Computed values

YCo3B2 (P6/mmm, No. 191)
functional: PET-OMat-S (machine-learned potential)
average volume per atom: 10.9 A^3/atom
observed: volume 11.01 Å³/atom (diffraction)

GaSc4Al2N7 (I4mm), +2.25% biaxial strain in the (110) plane
functional: PET-MAD-S 1.6+D3(BJ) (machine-learned potential)
average volume per atom: 10.5 A^3/atom

NiFe (P4mm, No. 99)
functional: PBE
average volume per atom: 11.3 A^3/atom
observed: NiFe (P4/mmm): volume 11.49 Å³/atom (diffraction)

Zr6AlSiC4 (P-6m2)
functional: PBE
average volume per atom: 15.6 A^3/atom

PtNiGeSi (Pm, No. 6), -2% equibiaxial strain in (010)
functional: PET-OMat-S (machine-learned potential)
average volume per atom: 14.3 A^3/atom

indium oxide (P-3m1, No. 164)
functional: PBEsol
average volume per atom: 12.6 A^3/atom
observed: In2O3 (R-3c): volume 12.61 Å³/atom (diffraction)

alpha-NaOH (Cmcm)
functional: PBE+D3
average volume per atom: 10.4 A^3/atom
observed: NaOH (P21/m): volume 10.98 Å³/atom (diffraction)

AgSbSeTe (P3m1), -2% biaxial strain in the (0001) plane
functional: PBE
average volume per atom: 26.4 A^3/atom